Computed values

When an Al dopant on a Sn site (site 2 of 2) in orthorhombic Pd3Mg3Sn2 in Pmm2, orthorhombic (12.5% Al substitution) is calculated with DFT (PBE), the lattice constant a is 4.410 Å, the lattice constant b is 6.212 Å, the lattice constant c is 5.321 Å, the mean distance from the doped site to its 12 nearest neighbours is 2.880 Å and the change in volume per atom is -1.260 %.
When Na3AuS2 (R-3c) is measured, a = 7.623, c = 16.672 Å (diffraction). When rhombohedral Na3AuS2 in R-3c, rhombohedral is calculated with DFT (PBEsol), the lattice constant a is 7.613 Å and the lattice constant c is 16.50 Å.
We ran DFT (PBE) on Zn substituting for Al (site 3 of 6) in Al3N2P in P3m1 (1 in 18) and found that its lattice constant a is 3.332 Å, its lattice constant c is 16.89 Å, its mean distance from the doped site to its 3 nearest neighbours is 2.137 Å and its change in volume per atom is 0.256 %.
When Cd2MgZnS3Te in Pm is calculated with r2SCAN meta-GGA, the lattice constant a is 6.770 Å, the lattice constant b is 4.189 Å and the lattice constant c is 7.181 Å.
We ran DFT (PBEsol) on N substituting for O (site 6 of 8) in Zr2TiGeO8 in Cm (6.25% N) and found that its lattice constant a is 11.95 Å, its lattice constant b is 3.855 Å, its lattice constant c is 7.354 Å, its mean distance from the doped site to its 3 nearest neighbours is 2.112 Å and its change in volume per atom is 1.679 %.
When Zr substituting for Hf in HfNbAlC in P-3m1 (1 in 8) is calculated with DFT (PBEsol), the lattice constant a is 3.174 Å, the lattice constant c is 14.07 Å, the mean distance from the doped site to its 3 nearest neighbours is 2.248 Å and the change in volume per atom is 0.228 %.
We ran PBE+D3(BJ) on an I dopant on a Te site (site 1 of 4) in trigonal WMo3Se4Te4 in P3m1, trigonal (1 in every 12 substituted) and found that its lattice constant a is 3.382 Å, its lattice constant c is 26.49 Å, its mean distance from the doped site to its 3 nearest neighbours is 2.740 Å and its change in volume per atom is -0.028 %.
When a Cu dopant on a Cd site in rhombohedral MgCdSTe in R3m, rhombohedral (1 in every 7 substituted) is calculated with DFT (PBEsol), the lattice constant a is 4.229 Å, the lattice constant c is 21.32 Å, the mean distance from the doped site to its 4 nearest neighbours is 2.410 Å and the change in volume per atom is -2.900 %.